DFT results

We ran PBE on the (100) AlPtLa2Si2 surface (Imm2, orthorhombic) (6.4 Å film) and found that its specific surface energy is 1.26 J m⁻². When an ultrathin sheet of CdCl2 (R-3m, rhombohedral) (1 layer) is calculated with r²SCAN+D4, the enthalpy of formation is -1.34 eV per atom. When Bi2Sb4Te9 (P-3m1, trigonal) is calculated with r2SCAN (remark: doubtful: it includes the strain energy of another functional's geometry), the enthalpy of formation is -0.17 eV per atom. We ran PBEsol on the (110) sphalerite-type CdSe surface (8.6 Å film) and found that its specific surface energy is 0.33 J m⁻². We ran PBE on NiIrLaAs2 (P4/nmm, tetragonal) (remark: without LO-TO splitting) and found that its highest phonon wavenumber at q = 0 (without LO–TO splitting) is 250 cm⁻¹. When the (100) surface of Zr2O2STe (P21) (11.6 Å film) is calculated with HSE06@PBE, the CBM depth below vacuum is 3.67 eV. We ran PBEsol on the (010) surface of TiNbSi2 (Cmmm) (6.7 Å film) and found that its specific surface energy is 1.51 J m⁻². When Pb7S6Se (C2/m) is calculated with r2SCAN (remark: doubtful), the CBM effective mass is 0.17 m₀. We ran PBE on TiHfO4 (I4_1/amd, tetragonal) and found that its enthalpy of formation is -3.03 eV per atom. Measurements on TiHfO4 (orthorhombic alpha-PbO2 type, disordered, Pbcn) find a formation enthalpy of -2034 kJ/mol (powder, 298 K, oxide-melt solution calorimetry with tabulated oxide enthalpies). We ran PBE+D3(BJ) on an ultrathin sheet of Bi2Sb2TeSe5 and found that its calculated VBM–CBM gap is 0.63 eV. When Sc4CuAgAl2 (P4/mmm) is calculated with SevenNet-l3i5 (machine-learned potential), the formation energy referenced to the Fm-3m phases of Sc2CuAl and Sc2AgAl is -0.334 meV atom⁻¹. When the (11-20) BiPd2Sb surface (P-6m2, hexagonal) (4.2 Å film) is calculated with PBE, the vacuum work function is 3.95 eV.